Simulation summary

Sr$_{3}$Co$_{2}$O$_{7}$ (P$\bar{1}$)
functional: r2SCAN+U
volume per atom: 17.4 A^3/atom

BiCdSe$_{2}$I (C2/m)
functional: r2SCAN+rVV10
volume per atom: 29.1 A^3/atom
experiment: volume = 29.18 Å³/atom (293 K, diffraction)

Ca$_{2}$ScIrO$_{6}$ (C2/m)
functional: r2SCAN meta-GGA
volume per atom: 12.0 A^3/atom

MgV4O5 (I4/mmm)
functional: r2SCAN meta-GGA
volume per atom: 9.8 A^3/atom

rubidium tetrafluoroborate (I$\bar{4}$2m)
functional: r2SCAN+rVV10
volume per atom: 17.0 A^3/atom
experiment: RbBF4 (Pnma): volume = 15.61 Å³/atom (diffraction)

LuPt$_{3}$ (P6$_{3}$/mmc)
functional: DFT (PBE)
volume per atom: 17.1 A^3/atom
experiment: LuPt3 (Pm-3m): volume = 16.33 Å³/atom (diffraction)

TlInCl$_{2}$ (P2$_{1}$/m)
functional: r2SCAN+rVV10
volume per atom: 29.0 A^3/atom

Tl$_{2}$CdSiSe$_{4}$ (I$\bar{4}$2m)
functional: r2SCAN+rVV10
volume per atom: 26.6 A^3/atom